Simulation summary

formula; space group; method; remark; calculated Eg [eV]; experiment
CaH(NH2); Pnma, orthorhombic; GW (G₀W₀@r²SCAN); -; 6.38; -
ZrTi4Be5; P4/mmm, tetragonal; r2SCAN; -; 0.00; -
TlPrTe2; R-3m, rhombohedral; HSE06; 4f levels left out; 0.95; -
NiMnSe2; R3m; r2SCAN; -; 0.84; -
CsKTeBr4; Pmmm; r2SCAN; -; 1.35; -
Cs2BaGe4; I-42m, tetragonal; HSE06; -; 0.85; -
Ba2SbI; Fd-3m, cubic; HSE06; -; 1.50; -
LiLuSe2; R-3m, rhombohedral; r2SCAN; -; 2.08; -
CaSc2ThO6; R3, rhombohedral; HSE06; -; 6.10; -
Cu2TaNbSe4; P3m1; HSE06; -; 0.24; -
KBOS; C2; PBE; -; 3.30; -
HfNiBe4; P-6m2, hexagonal; r2SCAN; -; 0.00; -
CsAuHg; F-43m, cubic; PBE; -; 0.52; -
RbTl2I3; Fmmm, orthorhombic; PBE; -; 2.81; -
SrCuSF; P4/nmm, tetragonal; HSE06; -; 2.81; band gap 3.1 eV
(HClO)(IClO); P21, monoclinic; r²SCAN+D4; -; 1.24; -